1. PtTlSb (F-43m, cubic): r²SCAN+rVV10 modulus of elasticity in shear 18 GPa, modulus of elasticity in tension 52 GPa
2. MoGeSi (P4/nmm), (001) surface, slab: large: r2SCAN E_ads(H) from r2SCAN 0.03 eV, E_ads(Cl) from r2SCAN -0.68 eV, E_ads(H) − E_ads(Cl) (r2SCAN) 0.71 eV
3. Cu2GeS3(011) surface (Imm2, orthorhombic): r2SCAN surface energy σ 0.47 J/m^2
4. Cs3Sc7S12 (P31m, trigonal): r²SCAN+rVV10 E_form -2.09 eV per atom
5. Sc8ThGe2S8 (Cmcm, orthorhombic): r2SCAN modulus of elasticity in shear 58 GPa, modulus of elasticity in tension 143 GPa
6. tri-alpha-PbO2-type ZnTa2O6: r2SCAN volume 11.3 A^3/atom [observed: volume 11.32 Å³/atom (diffraction)]
7. LaO(NO3) (Pcca, orthorhombic): HSE06 calculated Eg 4.76 eV
8. monoclinic Y2WO6: HSE06 calculated smallest direct band-gap energy Eg,dir 4.89 eV, calculated band gap including spin-orbit coupling 4.81 eV
9. In2WO6 (P321): r²SCANh volume 12.2 A^3/atom
10. Ta4CN3 (C2, monoclinic): r2SCAN modulus of elasticity in shear 232 GPa, modulus of elasticity in tension 568 GPa
11. TlAsO3 (R-3, rhombohedral): vdW-DF3-opt2 density 6.66 g/cc, signed distance to the hull of all other phases (positive above) -30 meV per atom
12. HfAsN(061) surface (Cmcm, orthorhombic): r2SCAN work function φ 5.07 eV
13. Hg12Zn6MoO17 (Cm, monoclinic): HSE06 calculated Eg 0.29 eV
14. Pb2ZnSi2O7 (C2/c, monoclinic): r2SCAN E_form -2.25 eV per atom
15. Ca4IrSn12 (Im-3m, cubic): r2SCAN bulk modulus K 55 GPa
16. Cs3Ti8O8N4 (P-3m1, trigonal): r2SCAN modulus of elasticity in shear 45 GPa, modulus of elasticity in tension 120 GPa